According to HSE, beta-Ag₈SnSe₆ (remark: it relaxed far from the starting structure) has an E_form of -0.25 eV atom⁻¹. Experiment gives it a formation enthalpy of -320.4 kJ/mol, or -0.2214 eV/atom (EMF with Ag4RbI5 solid electrolyte). At the LAK level, CaTa₄O₁₁ (space group P6₃22) (on the r2SCAN structure) shows a theoretical Eg (direct) of 4.37 eV. As measured, it has a band gap of 4.4 eV (powder). According to r2SCAN+D4, rutile manganous fluoride (space group P4₂/mnm) (remark: in its own antiferromagnetic order) has a net magnetic moment μ of 0.00 Bohr magnetons per atom. At the HLE17 level, zinc indium telluride (ZnIn₂Te₄) (space group I-4) (on the r2SCAN+rVV10 structure) shows a theoretical Eg (direct) of 1.36 eV. In the lab, it shows a smallest direct gap of 1.87 eV (reflectivity).